We ran SevenNet-l3i5 (machine-learned potential) on Ni₅GaP (nickel gallium phosphide) [P4/mmm] and found that its atomic volume is 11.6 Å3/atom.
When Cd₃SSe₄Sn₂ [R3m] is calculated with HSE06, the computed band gap Eg is 0.71 eV.
We ran MACE-MPA-0 (machine-learned potential) on Ba₇Li₂O₄₀P₁₂Sn₂ [P1̄] and found that its bulk elastic modulus is 36 GPa.
When MnPt₄Zn₃ intermetallic [Pmmm] is calculated with r2SCAN, the E_f is -0.65 eV atom⁻¹.
We ran HSE06 on CrPdP (chromium palladium phosphide) [P6̄2m] (up-up-down magnetic order) (remark: doubtful) and found that its energy relative to the ferromagnetically initialized state is 286.5 meV per Cr atom.
When TiNb6Pb [Amm2] is calculated with MACE-MPA-0 (machine-learned potential) (remark: without LO-TO splitting), the highest Γ-point phonon frequency is 229 1/cm.
When CH4N2O [Pnma] (at 4 GPa) is calculated with CHGNet 0.3.0+D3(BJ) (machine-learned potential), the atomic volume is 6.8 Å3/atom.
When AuPd₂AgSn₂ intermetallic [P3m1] is calculated with PBEsol, the atomic volume is 17.6 Å3/atom.
When hexagonal CsF₃Ni [P6₃/mmc] (non-spin-polarized) is calculated with r2SCAN, the atomic volume is 17.2 Å3/atom. As measured, CsF3Ni (P63/mmc) has a volume of 17.60 Å³/atom (diffraction).
When C₄H₅F₃O₃ [P1̄] (P = 1.5 GPa) is calculated with rVV10, the computed direct band gap is 4.838 eV.
We ran PET-OMat-S (machine-learned potential) on Nb₃W₄Mo intermetallic [P4/mmm] (-1% uniaxial strain parallel to [110]) and found that its atomic volume is 16.8 Å3/atom.
When Bi₂CuAgO₄ (bismuth copper silver oxide) [P6̄m2] is calculated with r2SCAN, the harmonic average of the effective mass of holes over crystal directions is 1.596 m0, the G_VRH is 18.91 GPa, the Young's modulus E in the Hill approximation is 53.48 GPa, the elastic modulus C11 is 132.5 GPa and the elastic modulus C12 is 67.93 GPa.
When AuC₂GeHf₄ [P6̄m2] (-3% (0001) biaxial strain) is calculated with LDA, the computed band gap Eg is 0.00 eV.
When FePd₄Ni₄ intermetallic [I4/mmm] (+3% (110) biaxial strain) is calculated with AM05, the density of states N(E) averaged over approximately EF ± 0.2 eV is 1.143 states/eV per atom, the degree of spin polarisation around EF is -71.95 % and the largest single-site spin moment (m_max) is 3.119 μ_B.
When Mn₃NiSi₄ (manganese nickel silicide) [R3] is calculated with PBEsol+SOC, the magnetic moment per atom is 0.13 μ_B/atom.
When HfZrW2Si4 [Pmmm] is calculated with r2SCAN+SOC, the density of states N(E) averaged over approximately EF ± 0.2 eV is 0.528 states/eV per atom.
When Ag3SO4F [P-43m] (-3.6% biaxial strain in the (001) plane) is calculated with LDA, the average electron effective mass is 0.41 m0.
When PtPdGe₂ (platinum palladium germanide) [Pmn2₁] (-0.75% (001) biaxial strain) is calculated with r2SCAN, the atomic volume is 16.2 Å3/atom.
We ran TASK on Al₂CuInO₅ (aluminum copper indium oxide) [P3m1] and found that its magnetic moment per atom is 0.01 μ_B/atom.
We ran MACE-MPA-0 (machine-learned potential) on Pb6SiS8 [F-43m] (remark: without LO-TO splitting) and found that its highest Γ-point phonon frequency is 465 1/cm.
When LaO2 [C2/m] is calculated with WC, the atomic volume is 15.2 Å3/atom.
When Pt₂NiAgCo₈ intermetallic [P2/m] (+1% uniaxial strain parallel to [010]) is calculated with EAM (force field), the E_strained − E_unstrained is 0.270 meV atom⁻¹ and the σ_uniaxial (tensile > 0) is 0.754 GPa.
When Hf₄CoNi₃Ge₄ (hafnium cobalt nickel germanide) [I4̄2m] (-2% (001) biaxial strain) is calculated with r2SCAN, the atomic volume is 14.9 Å3/atom.
When Sc₅HfMn₄ intermetallic [P4/mmm] is calculated with r2SCAN, the atomic volume is 20.3 Å3/atom.
When C2HgN2Se2 [C2/m] is calculated with r2SCAN+D3(BJ), the average electron effective mass is 0.71 m0.
When zinc blende ClCu is calculated with r2SCAN, the G_VRH is 9.72 GPa, the Young's modulus E in the Hill approximation is 27.61 GPa, the elastic modulus C11 is 63.51 GPa, the elastic modulus C12 is 53.80 GPa and the elastic modulus C44 is 15.44 GPa. Experimentally, it has a shear modulus of 8.9 GPa, a Young's modulus of 24.8 GPa, a C11 of 47 GPa (sphalerite, 300 K), a C12 of 36.3 GPa (cubic, single crystal, 298 K) and a C44 of 15.7 GPa (cubic ZnS structure).
We ran PBEsol on Hf₂C (hafnium carbide) [P3̄m1] and found that its elastic modulus C13 is 62.67 GPa, its elastic modulus C33 is 274.1 GPa, its elastic modulus C44 is 33.13 GPa, its Poisson's ratio (Hill) is 0.288, its aggregate compressional wave velocity VP is 4.302 km s⁻¹ and its transverse elastic wave velocity in the polycrystal is 2.347 km s⁻¹.
We ran PBEsol on AsCdPPd₅Y [P4mm] and found that its density of states N(E) averaged over approximately EF ± 0.2 eV is 0.284 states/eV per atom.
When K2NiF4-type Ca₂GeO₄ [I4/mmm] is calculated with r2SCAN, the harmonic average of the effective mass of holes over crystal directions is 1.284 m0 and the median photon energy of the optical transitions is 9.858 eV.
We ran revTPSS on Bi₂S₃ (bismuth sulfide) [Pccn] and found that its harmonic average of the effective mass of holes over crystal directions is 0.507 m0.
When NbCo₂ intermetallic [P6₃/mmc] (-1.5% uniaxial strain parallel to [0001]) is calculated with PBEsol, the average strain perpendicular to the loading direction is 0.458 %.
We ran HSE06 on GeLa₃N₂ [I4/mmm] and found that its density of states N(E) averaged over approximately EF ± 0.2 eV is 0.375 states/eV per atom.